formula	space group	system	observed	functional	remark	CBM effective mass [m_0]
SrCaSn2O6	I-42m	-	-	PBE	-	0.29
ZnMgTe₂	P3m1, trigonal	-	-	PBE+D3(BJ)	-	0.11
Ti₂Pb₄Sb₂O₁₃	Imm2, orthorhombic	+1.5% biaxial strain in the (100) plane	-	PBE	-	0.32
Sc2HfGeO7	Cm	at 5 GPa	-	PBE	-	0.55
InAsO4	P3121	-	-	PBE	-	0.39
Ga₄ZnCdO₈	F-43m, cubic	-	-	PBEsol	-	0.21
Al2B3N4P	Imm2	+1.12% shear strain between [001] and [100]	-	PBE+D3	-	0.52
YAlN2	P4/mmm	-	-	AM05	-	0.09
ZnMg₅O₆	C2/m, monoclinic	+1.2% biaxial strain in the (001) plane	-	PBE+D3	-	0.32
Zn₃Cd₂Mg₃O₈	P3m1, trigonal	-3% uniaxial strain along [1-100]	-	PBE+D3	-	0.19
Pb₂Cs₂Cl₃Br₃	P-4m2, tetragonal	-	-	PBEsol	-	0.22
lead monoxide	-	two-dimensional (2D) nanosheet, on the lattice of SnO	-	r²SCAN	-	0.42
PbCsBrCl₂ perovskite	P4/mmm, tetragonal	-3% biaxial strain in the (100) plane	-	PBEsol	doubtful: the result may have an error that comes from the set-up or the analysis	0.19
Si3GeN4SeO	P1	-	-	mBJ	-	0.75
AlGaInSb₃	Cm, monoclinic	-	-	PBEsol	doubtful: the gap is so narrow that the bands may be inverted	0.02
Al₂SeS	R3m, rhombohedral	-	-	LDA	-	0.46
cubic perovskite STO	-	+1.5% biaxial strain in the (001) plane	SrTiO3 (Pm-3m): electron mass = 1.5 mₑ (a cyclotron mass, at a low temperature, by quantum oscillations, on electron-doped single crystals)	PBEsol	-	0.56
GeSi₅N₈	I-4, tetragonal	+4.5% biaxial strain in the (100) plane	-	GFN1-xTB (tight binding)	-	0.77
zinc silicon nitride	P2₁/c, monoclinic	-1.5% biaxial strain in the (001) plane	-	LDA	-	0.40
CuH₂AsO₄	Pna2₁, orthorhombic	-0.5% uniaxial strain along [010]	-	PBE	doubtful: the gap is so narrow that the bands may be inverted	0.53
GaB₄P₅	Cm, monoclinic	+2.4% biaxial strain in the (001) plane, other dimensions held	-	PBEsol	-	0.31
SnGaScMgN₄	Pm, monoclinic	-	-	PBEsol	-	0.22
Cs2S3	Cmc21	+1.8% shear strain between [010] and [001]	-	r2SCAN+rVV10	-	0.65
GaRbH₄	I-4m2, tetragonal	+4.5% shear strain between [001] and [110]	-	r²SCAN	-	0.39
Li₇NaO₄	Cm, monoclinic	-	-	PBEsol	-	0.66
HgPtO₂	P2₁/c, monoclinic	-	-	PBEsol	-	1.36
indium monosulfide	-	two-dimensional (2D) nanosheet, on the lattice of InSe	-	PBEsol	-	0.44
chromium difluoride	P2₁/c, monoclinic	+2.25% uniaxial strain along [100], other dimensions held	-	PBE	-	2.61
YSc2InN4	Pmm2	+2% biaxial strain in the (001) plane	-	rSCAN	-	0.32
CuBiSrS₃	Cmcm, orthorhombic	-	-	PBE	doubtful	0.36
WZrLi₂O₆	R3, rhombohedral	-1% biaxial strain in the (0001) plane	-	PBEsol	doubtful: the result may have an error that comes from the set-up or the analysis	1.26
In3Al2GaS6	-	sheet	-	PBEsol	-	0.48